| crystal | symmetry | functional | computed bandgap [eV] | measured |
|---|---|---|---|---|
| ordered Ge$_{0.5}$Si$_{0.5}$C | P3m1 | DD-r2SCANH with spin-orbit coupling | 3.41 | - |
| Li$_{3}$PbBi$_{3}$ZnCl$_{16}$ | P-4 | an optimally tuned hybrid with spin-orbit coupling | 4.36 | - |
| Cs$_{2}$LiVO$_{4}$ | Cmc2$_{1}$ | DD-RSH-CAM with spin-orbit coupling | 8.14 | band gap 3.7 eV (orthorhombic Cmc21, powder, UV-vis-NIR diffuse reflectance) |
| pyrochlore calcium pyrotantalate | - | HSE06 hybrid DFT | 3.85 | - |
| PbCm$_{2}$S$_{4}$ | I-42d | HSE06 hybrid DFT | 2.77 | - |
| Ba$_{3}$YRuO$_{6}$ | R-3c | HSE06 hybrid DFT | 1.91 | - |
| Y$_{3}$InTe$_{6}$ | Cmc2$_{1}$ | HSE06 hybrid DFT | 1.39 | - |
| MgHgSi2As4 | I-4 | G0W0 with spin-orbit coupling | 1.60 | - |
| Li$_{6}$Nb$_{2}$O$_{7}$ | P-1 | G0W0 with spin-orbit coupling | 1.54 | - |
| monoclinic yttrium oxytungstate | - | HSE06 hybrid DFT | 4.94 | - |
| CuNOF$_{4}$ | I4cm | r2SCAN+U+rVV10 | 2.31 | - |
| BeZr6Cl12 | R-3 | HSE06 hybrid DFT | 1.75 | - |